Simulation summary

At the MACE-MPA-0 (machine-learned potential) level, the sodium titanium oxide NaTi₂O₃ [No. 164] (-1.2% strain applied along the [112̄0] axis) shows a V/N of 10.5 Å^3/atom.

At the PBE+U level, V3AgO6 [P2] shows a V/N of 14.8 Å^3/atom.

At the PET-OMat-S (machine-learned potential) level, the iron nickel oxide Fe₅NiO₈ [No. 166] (+1% isotropic strain within the (0001) plane) (remark: not the ground state) shows a V/N of 11.2 Å^3/atom.

At the GGA-PBEsol level, the titanium niobium oxide Ti₅NbO₁₀ [No. 38] shows a V/N of 11.5 Å^3/atom.

According to PET-MAD-S 1.6 (machine-learned potential), the lead zinc telluride PbZnTe₂ [No. 166] has a V/N of 28.8 Å^3/atom.

At the PET-MAD-S 1.6 (machine-learned potential) level, Ga4P2AsSb [Cm] shows a V/N of 22.9 Å^3/atom.

At the GGA-PBEsol level, Li₂FCl [No. 123] shows a V/N of 12.7 Å^3/atom.

According to PET-OMAD-S (machine-learned potential), Li₂AuGa intermetallic [No. 216] (pressurized to 15 GPa) has a V/N of 12.4 Å^3/atom. When Li2AuGa (F-43m) at ambient pressure is measured, the volume is 14.81 Å³/atom (diffraction).

At the GGA-PBE level, the aluminum indium gallium oxide AlIn₂GaO₆ [No. 146] (-1.5% isotropic strain within the (0001) plane) shows a V/N of 11.0 Å^3/atom.

According to GGA-PBE, SnGe₂Si [No. 8] (+1.5% strain applied along the [100] axis) has a V/N of 26.1 Å^3/atom.

At the GGA-PBEsol level, Y₂Pd₂Pb intermetallic [No. 127] (-0.5% strain applied along the [001] axis) shows a V/N of 21.8 Å^3/atom. Experimentally, unstrained Y2Pd2Pb (P4/mbm) has a volume of 21.95 Å³/atom (diffraction).

At the DFT-LDA level, CaZn3O4 [I-42m] (-0.5% uniaxial strain along [100]) shows a V/N of 12.5 Å^3/atom.

According to GFN1-xTB (tight binding), AlB₅N₆ [No. 38] (remark: doubtful: it relaxed to a cell whose proportions differ from the given one's by over 8%) has a V/N of 11.0 Å^3/atom.

At the DFT-LDA level, NaBiO3 [C2/m] shows a V/N of 14.7 Å^3/atom. When NaBiO3 (R-3) is measured, the volume is 14.30 Å³/atom (diffraction).

According to GGA-PBEsol, GeSi3O8 [C2] (+2% biaxial strain in the (001) plane) has a V/N of 15.4 Å^3/atom.

At the GGA-PBEsol level, the niobium molybdenum carbide NbMoC₂ [No. 25] (-0.5% isotropic strain within the (001) plane) shows a V/N of 10.7 Å^3/atom.